formula	space group	system	lab value	functional	result
monoclinic LuLa4Sc3Si4	C2/m, #12	[001] axis strained uniaxially by +1%	-	r2SCAN	near-Fermi-level density of states (DOS, window half-width ≈ 0.4 eV) 0.979 states/eV per atom
monoclinic SnSi2C3	Cm, #8	(001) in-plane biaxial strain of +1.5%, no out-of-plane cell relaxation	-	PBE	electron band mass 0.32 m0
Ir2P	Fm-3m	-	-	LDA	near-Fermi-level density of states (DOS, window half-width ≈ 0.2 eV) 0.308 states/eV per atom; average electron speed at the Fermi level 9.683 10⁵ m/s
rhombohedral Cs2KMn3F9	R3m, #160	-	-	PBE+U	net magnetization 0.33 μB/atom
cubic Pt2MnGa	Fm-3m, #225	at the lattice parameters of Co2MnGa	-	PBEsol	nearest-neighbor distance averaged over all atoms 2.439 Å; Pt-site bond length averaged over the 8 nearest neighbours 2.439 Å
hexagonal ReSTe	P-6m2, #187	external pressure of 6 GPa	-	LDA	net magnetization 0.00 μB/atom
ScNbSn4	F222	-	-	PBEsol	distance from Sc to its farthest first-shell neighbor 3.191 Å
orthorhombic BaGe	Cmcm, #63	[100] axis strained uniaxially by +2%	BaGe (Cmcm): a = 5.057, b = 11.942, c = 4.299 Å (diffraction, on the paper's own axes)	PBE	unit cell dimension a 5.198 Å; b-axis lattice constant 12.13 Å; c 4.333 Å; mass density 5.106 g/cm³; nearest-neighbor distance averaged over all atoms 3.086 Å; shortest Ge–neighbor distance in the first coordination shell 2.678 Å
tetragonal ordered AlP0.5As0.5	P-4m2, #115	[110] axis strained uniaxially by +2%	-	MACE-MPA-0 (machine-learned potential)	V/N 22.1 Å³/atom
MgNiTi2O6	R3	-	-	r2SCAN	maximum spin magnetic moment on a single atom 1.633 μB
orthorhombic Cd2HgS3	Imm2, #44	-	-	r2SCAN	lowest zone-center optical phonon frequency (negative if imaginary) 30.53 cm-1
hexagonal MoP	P-6m2, #187	(0001) in-plane biaxial strain of -2.25%, no out-of-plane cell relaxation	-	CHGNet 0.3.0 (machine-learned potential)	lowest zone-center optical phonon frequency (negative if imaginary) 296.7 cm-1